Co-Ni-Pt compound Co3Ni2Pt (Cmmm, no. 65) by r2SCAN -> shear modulus 101 GPa, Young modulus 263 GPa
(100)-oriented Ca4Sb2S surface (I-42d, no. 122), same facet, different termination by r2SCAN+rVV10 -> specific surface energy 0.68 J/m²
dizirconium trioxide (Pnma, no. 62) by r2SCAN+rVV10 -> atomic volume 11.1 Å^3/atom
AlGeTaO6 (P42nm, no. 102) by r2SCAN -> atomic volume 10.0 Å^3/atom
Pb7Sb2F20 (P21/m, no. 11) by r2SCAN+rVV10 -> atomic volume 16.2 Å^3/atom
ZnCdNI (Pbca, no. 61), temperature: 300 by Boltzmann equation in PET-MAD, on a structure that the potential relaxed and DFT didn't -> relative weight of the Wigner coherence term in κ_lat at 300 K (BTE with an ML interatomic potential) 27.88 %, MLIP-BTE ratio of four-phonon to total scattering for heat-conducting modes at T = 300 K 15.6 %, mean free path above which phonons carry half of the heat at 300 K (Boltzmann transport, machine-learned potential) 6.6 nm, κph(300 K) along a from Boltzmann transport with a machine-learned force field 0.76 W/mK, MLIP-BTE κl ∥ b at 300 K 2.05 W/mK, lattice contribution to the c-axis thermal conductivity at 300 K from Boltzmann transport theory with a machine learning potential (MLP) 0.71 W/mK
hexagonal SnNi3 by OFR2 -> calculated VBM–CBM gap 0.00 eV; vs experimental value: band gap 0 eV (metallic, no gap)
lanthanum orthoborate (Cc, no. 9) by r2SCAN -> ΔHf -3.30 eV atom⁻¹
magnesium iridium boride MgIrB4 (Pbam, no. 55) by r2SCAN -> shear modulus 136 GPa, Young modulus 340 GPa
copper aluminum silicide Cu9Al3Si (P-43m, no. 215) by r2SCAN, for the best-conducting or the mean polarisation (remark: above a zero of ε1 at 0.75 eV that is too damped to count) -> lowest plasmon energy for the most conductive or the average polarisation 16.45 eV
Ca9Sn3N2 (P-3m1), (10-10) surface by r2SCAN -> vacuum work function 3.29 eV
TbGaF4 (Cm) by DD-r2SCANH (remark: 4f levels left out) -> calculated VBM–CBM gap 5.08 eV
Re-Os compound ReOs3 (P63/mmc, no. 194) by r2SCAN -> crystal density 22.21 g/cm^3, energy relative to competing phases -26 meV per atom, atomization energy per atom 7.97 eV atom⁻¹, density of states at the Fermi level 0.54 per eV per atom
Ba-Ir-Be compound BaIr2Be2 (Fddd, no. 70), (110) surface by r2SCAN -> vacuum work function 3.55 eV
strontium manganese bismuth hydride SrMnBiH (P4/nmm, no. 129), (113) surface by r2SCAN (remark: may be polar) -> specific surface energy 0.72 J/m²
radium barium palladium telluride Ra7BaPd2Te2 (P-3m1, no. 164) by r2SCAN+rVV10 -> shear modulus 6 GPa, Young modulus 16 GPa
Na2MgSi (P4/nmm) by HSE06+D3 -> calculated VBM–CBM gap 0.61 eV
BaAu2O2 (I41/amd) by r2SCAN -> calculated lowest direct bandgap 1.97 eV
wulfenite (lead molybdenum oxide) (I41/a, no. 88) by Meep, on r2SCAN+U with the gap of HSE06 -> extinction ratio of the wire-grid polariser at a wavelength of 248 nm 17.0 dB, TM transmittance of the wire-grid polarizer at 248 nm 55 %
bismuth magnesium oxide BiMg30O32 (P4/mmm, no. 123) by r2SCAN (remark: the magnetic order is undecided) -> maximum on-site magnetic moment 0.21 μB, magnetisation μ0M 0.02 T, energy change from FM to the most stable non-FM ordering 0.0 meV per magnetic atom
calcium lutetium zinc nitride Ca2Lu3Zn2N5 (I4/mmm, no. 139) by r2SCAN -> ρλ figure of merit 24.6 10⁻¹⁶ Ω m², resistivity–mean free path product along the most favorable axis 18.0 10⁻¹⁶ Ω m², resistivity times electron mean free path along the axis where the product is largest 95.1 10⁻¹⁶ Ω m², spin polarization P of the electric current (P < 0 for minority spin) 0.00 %
cubic rhenium(VI) oxide by r2SCAN -> atomic volume 13.2 Å^3/atom; vs experimental value: volume 13.02 Å³/atom (diffraction)
Be6GeSi4O12 (I-43m) by r2SCAN -> atomic volume 9.9 Å^3/atom
ruthenium beryllium silicide RuBe4Si (F-43m, no. 216), temperature: 300 by Boltzmann equation in PET-MAD, on a structure that the potential relaxed and DFT didn't (remark: without scattering by electrons) -> MLIP-BTE κl ∥ b at 300 K 19.56 W/mK, lattice contribution to the c-axis thermal conductivity at 300 K from Boltzmann transport theory with a machine learning potential (MLP) 19.56 W/mK
In3GeO6 (Ia-3, no. 206) by r2SCAN, for the best-conducting or the mean polarisation -> lowest plasmon energy for the most conductive or the average polarisation 1.78 eV
potassium magnesium arsenide KMgAs (P4/nmm, no. 129), temperature: 300 by r2SCAN -> κL,c(300 K) from DFT (r2SCAN) + phonon BTE 1.92 W/mK
dirhodium trioxide (Ia-3, no. 206) by HSE06 -> frequency ω of the mode with the highest IR intensity at the HSE06 level 579 cm⁻¹, maximum IR mode intensity calculated with HSE06 722 km/mol per formula unit, summed intensity of all IR-active modes per unit volume with the HSE06 hybrid functional 37.49 km/mol per Å³, HSE06 intensity of the strongest IR band as a share of the total IR intensity 36 %, HSE06 maximum zone-center phonon frequency without the non-analytical term correction 706 cm⁻¹
MoSb2O6 (Fmm2, no. 42) by r2SCAN+U -> net magnetization 0.00 μB/atom
SrCdC2N4 (R-3m, no. 166), wavelength: 248, thickness: 2000, diameter: 50, bias: 3, gap: HSE06, bands: semilocal by a photodiode's simulation (drift-diffusion, with HSE06's gap and AMSET on r2SCAN's bands) -> photodiode 3 dB bandwidth 1.07 GHz, quantum efficiency under 248 nm illumination 100 %, efficiency-bandwidth product 1.07 GHz, saturation current density J_sat 90.6 A/cm²
MnGe3Te4 (R3m) by r2SCAN+rVV10 -> atomic volume 26.2 Å^3/atom
VBO4 (P3121, no. 152) by r2SCAN+U -> atomic volume 11.8 Å^3/atom
SnNa2GeI3Br3 (R3, no. 146) by r2SCAN+rVV10 -> maximum thickness-mode coupling k_t² for longitudinal bulk acoustic waves 44.4 %, largest d33 over all crystal orientations 65.4 pC/N, piezoelectric coefficient e33 along the direction of its maximum 1.07 C/m2, largest thin-film transverse piezoelectric coefficient e31,f 0.33 C/m2, g33,max 362.7 mV m/N, maximum piezoelectric energy-harvesting FOM (e31,f)²/(ε_0ε_r) 0.7 GPa